DFT results

AuCuAl₂O₄ (P-6m2), at p = 9 GPa by PET-OMat-S+D3(BJ) (machine-learned potential) → volume per atom 10.1 Å^3/atom
orthorhombic perovskite BaTiO₃ by DFT (PBEsol) → volume per atom 12.7 Å^3/atom [observed: volume = 12.85 Å³/atom (diffraction)]
zinc-blende SnGe by PET-OMat-S (machine-learned potential) → volume per atom 30.0 Å^3/atom
η-AuSn₄ (Ccce), -0.75% biaxial strain parallel to (010) by PET-MAD-S 1.6 (machine-learned potential) → volume per atom 25.4 Å^3/atom [observed: unstrained AuSn4 (Aea2): volume = 24.84 Å³/atom (diffraction)]